1. CaWO4 (I41/a): r²SCAN+U, at 300 K with vibrations atomic volume at 300 K with phonon contributions (r2SCAN+U) 13.18 Å³ per atom; vs measured: volume 13.04 Å³/atom (298 K, diffraction)
2. MnSiF6 (R-3): r²SCAN+U, at 300 K with vibrations atomic volume at 300 K with phonon contributions (r2SCAN+U) 12.28 Å³ per atom